Calculated properties

When Mo$_{3}$Ta$_{3}$C$_{4}$ (space group P3m1, trigonal) (+1.6% biaxial strain in the (0001) plane, other dimensions held) is calculated with DFT-PBE, the calculated band gap E$_{g}$ is 0.00 eV. We ran HSE06@PBE on Hf$_{2}$CaPbO$_{6}$ (space group Pmm2, orthorhombic) and found that its calculated band gap E$_{g}$ is 4.62 eV. We ran HSE06@PBE on Ba3HfSn2O9 (space group P4/mmm) and found that its calculated band gap E$_{g}$ is 3.14 eV. When InAl4As4Sb (space group Imm2) (+2.4% uniaxial strain along [100], other dimensions held) is calculated with DFT (LDA), the calculated band gap E$_{g}$ is 0.68 eV. When Pb2SnTiO6 (space group P21/c) is calculated with HSE03, the calculated band gap E$_{g}$ is 2.47 eV. When Mo$_{2}$WNbS$_{8}$ (space group P3m1, trigonal) (+2% biaxial strain in the (0001) plane) is calculated with DFT-r2SCAN, the calculated band gap E$_{g}$ is 0.00 eV. We ran DFT-PBE on MoZrHf$_{2}$C$_{4}$ (space group C2/m, monoclinic) (+4.5% shear strain between [100] and [010]) and found that its calculated band gap E$_{g}$ is 0.00 eV. When monoclinic ordered PtS0.5Se0.5Te (space group Pm, No. 6) (biaxially strained by +1% in the (001) plane) is calculated with r2SCAN+rVV10, the calculated band gap E$_{g}$ is 0.00 eV. We ran revPBE+D3(BJ) on Sb$_{2}$S$_{3}$ (space group C2/m, monoclinic) (-3% uniaxial strain along [100]) (remark: doubtful: the k-points may have missed a band edge, or a crossing of bands) and found that its calculated band gap E$_{g}$ is 0.59 eV. When unstrained Sb2S3 (orthorhombic stibnite, Pnma) is measured, the band gap is 1.7 eV (single crystal, optical absorption). We ran GW (G0W0 from LDA) on LiH (space group Fm$\bar{3}$m, cubic) (+0.8% uniaxial strain along [111]) and found that its calculated band gap E$_{g}$ is 4.63 eV. When Br$_{2}$Cl$_{3}$F$_{3}$ (space group Cm, monoclinic) (+1.5% biaxial strain in the (001) plane) is calculated with HSE06@PBE, the calculated band gap E$_{g}$ is 3.08 eV. We ran DFT-PBEsol on GeSiO$_{4}$ (space group I4$_{1}$md, tetragonal) (+2.25% uniaxial strain along [001]) and found that its calculated band gap E$_{g}$ is 2.76 eV. When hexagonal WO$_{3}$ (space group P6/mmm, hexagonal) is calculated with rSCAN, the calculated band gap E$_{g}$ is 0.93 eV. As measured, WO3 (P6/mmm) has a band gap of 2.81 eV (nanostructure, UV-vis diffuse reflectance). We ran DFT-PBE on Pd3Ni3Mn2N2 (space group P4mm) (on the lattice of Pd3Ni3Zn2N2) and found that its calculated band gap E$_{g}$ is 0.00 eV. We ran DFT-PBEsol on Hf$_{2}$LaKO$_{6}$ (space group Amm2, orthorhombic) and found that its calculated band gap E$_{g}$ is 3.54 eV. When InNi$_{2}$Sb (space group Pmn2$_{1}$, orthorhombic) is calculated with RPBE, the calculated band gap E$_{g}$ is 0.00 eV.